First-principles data

tetragonal Ag1 As1 Li2 S4 (I-42m, tetragonal) (biaxially strained by +4.5% in the (100) plane, cell otherwise fixed) was studied in HSE06, where its computed band-gap energy equals 2.50 eV.
monoclinic Cl2 Hg1 O2 Sn1 Sr1 (Cm, monoclinic) was studied in HSE12s, where its computed band-gap energy equals 3.36 eV.
trigonal bismuth sulfide iodide (BiSI) (P3m1, trigonal) was studied in QSGW, where its computed band-gap energy equals 3.05 eV. Measurements on BiSI (Pnma) find a band gap of 1.59 eV.
Within LDA (VWN), monoclinic titania (TiO2) (C2/m, monoclinic) is found to have a computed band-gap energy of 2.38 eV. Measurements on TiO2 (anatase, I41/amd) find a band gap of 3.15 eV.
monoclinic Mg1 S1 Se2 Te2 Zn4 (Cm, monoclinic) was studied in HISS+SOC, where its computed band-gap energy equals 2.43 eV.
hexagonal Ge1 Na1 Sb1 (P63mc, hexagonal) ((0001) biaxial strain, ε = -1%) was studied in HSE06, where its computed band-gap energy equals 0.60 eV.
hexagonal C4 V3 W1 (P-6m2, hexagonal) was studied in HSE12, where its computed band-gap energy equals 0.00 eV.
Within PBEsol, monoclinic Pb5 Sr1 Te6 (C2/m, monoclinic) (pressure: 1.5 GPa) is found to have a computed band-gap energy of 0.95 eV.